According to HSE, AgC2N3 in Cmcm (+2% uniaxial strain along [001], other dimensions held) has an electron effective mass of 0.43 m_e. According to r2SCAN+rVV10, COS in R3m, #160 has a volume of 19.8 Å³/atom. At the r²SCAN level, RbAlP in C2/m, #12 (-1.6% uniaxial strain along [010]) shows a hole mass (harmonic mean over directions) of 0.500 m_e, an energy relative to the unstrained cell of 1.543 meV/atom and a uniaxial stress, positive in tension of -1.193 GPa. At the HSE level, UIr in P2₁/c, #14 (+4.5% uniaxial strain along [010]) shows a calculated band gap of 0.00 eV. When unstrained UIr (P21/c) is measured, the band gap is 0 eV (a metal, no gap). At the r2SCAN+rVV10 level, W6InSn in Pm-3 shows a density of states within about 0.2 eV of the Fermi level of 0.515 states/eV per atom. At the HSE level, Cs₂InSb in P2₁/m, #11 (-1% uniaxial strain along [010]) shows a volume of 49.7 Å³/atom. At the r²SCAN level, NaSbO2 in C2/c (remark: doubtful: it includes the strain energy of another functional's geometry) shows a formation energy of -1.62 eV/atom. According to rVV10, C16H20Te2 in P-1 has a bulk modulus of 13 GPa. At the MS-PBEl level, Fe₅Sn in P3̄m1, #164 shows a magnetic moment of 2.07 μB/atom. At the LDA+SOC level, CsInCuSe2 in Cmme shows a formation energy of -0.42 eV/atom. At the r2SCAN+D3(BJ) level, Ge₂H₇N₃O₂ in P1̄, #2 shows a calculated band gap of 3.66 eV. At the SevenNet-0 (machine-learned potential) level, LaHfSbO₆ in P312, #149 shows a bulk modulus of 126 GPa. At the PET-OMAD-S (machine-learned potential) level, Mg₄SSe₃ in Amm2, #38 (+3.6% biaxial strain in the (001) plane) shows an energy relative to the unstrained cell of 7.077 meV/atom and a mean in-plane stress, positive in tension of 1.347 GPa. At the PBEsol+DMFT level, Co₂Ni₂CuRu₂ in Pm, #6 shows a calculated band gap of 0.00 eV. According to WC, BaTiO₃ in Pm3̄m, #221 (on the lattice of BaTaO3) has a bulk modulus of 136 GPa. In experiments on unstrained BaTiO3 (cubic perovskite, Pm-3m), the bulk modulus is 200 GPa. According to r²SCAN, CePd₂Zn₃ in P6/mmm, #191 (remark: doubtful) has a formation energy of -0.60 eV/atom. According to DFT-LDA, LiHfIrGe in F4̄3m, #216 has a calculated band gap of 1.27 eV. According to PET-OMat-S (machine-learned potential), Sr2RuFeO6 in C2/m (-1% uniaxial strain along [100]) has a volume of 12.3 Å³/atom. According to GAM, Ca₂Bi₂S₇ in Imma, #74 has a calculated band gap of 0.00 eV. At the GGA-PBEsol level, α-cristobalite AlPO₄ shows a calculated band gap of 5.53 eV. In the lab, AlPO4 (phase not stated) shows an optical gap of 8.1 eV. At the r2SCAN+SOC level, CsGeN in P4/nmm, #129 (remark: doubtful: the cells may differ in a second way, such as a distortion that only some of them made, so their differences needn't come from the stated change) shows an electron effective mass of 1.55 m_e. According to r2SCAN+D3(BJ)-ATM, C₈H₂₀Cl₄Se₂Sn in P2₁/c, #14 (at 0.5 GPa) has a hole mass (harmonic mean over directions) of 2.826 m_e. According to DSH, scheelite-type SrMoO4 in I41/a has a calculated band gap of 6.98 eV. At the r2SCAN50 level, SiC in P3m1, #156 (+2% biaxial strain in the (11-20) plane) shows a calculated smallest direct gap of 6.467 eV. Experimentally, unstrained SiC (cubic, F-43m) has a smallest direct gap of 6.0 eV (300 K). At the r²SCAN level, Fe₂Ru₉Ag in P4/mmm, #123 (remark: doubtful) shows a magnetic moment of 0.08 μB/atom. According to GGA-PBEsol, ZnRhTe in F4̄3m, #216 has a volume of 18.8 Å³/atom. At the rVV10 level, Sc₂CF₂ in P3̄m1, #164 (remark: without LO-TO splitting) shows a highest zone-center phonon of 634 cm-1. According to r²SCAN, NbMo in Pm3̄m, #221 (remark: without LO-TO splitting) has a highest zone-center phonon of 256 cm-1. At the DFT-LDA level, 2H-NbSe₂ in P6₃/mmc, #194 shows a density of states within about 0.2 eV of the Fermi level of 0.963 states/eV per atom. At the GGA-PBEsol level, NbCr₃C₄ in Pm3̄m, #221 (-3% biaxial strain in the (001) plane, other dimensions held) shows a mean distance to the nearest neighbour of 2.029 Å, a shortest distance from Cr to its first shell of neighbours of 2.029 Å and a longest distance from Cr to its first shell of neighbours of 2.091 Å. According to r²SCAN, Ba₃La₆Fe₂Co in P3̄1m, #162 has a density of states within about 0.4 eV of the Fermi level of 1.160 states/eV per atom. According to GGA-PBEsol, MoFe₄Au in F4̄3m, #216 (+2% biaxial strain in the (001) plane, other dimensions held) (remark: doubtful) has a mean distance to the nearest neighbour of 2.500 Å, a shortest distance from Au to its first shell of neighbours of 2.770 Å and a longest distance from Au to its first shell of neighbours of 2.916 Å.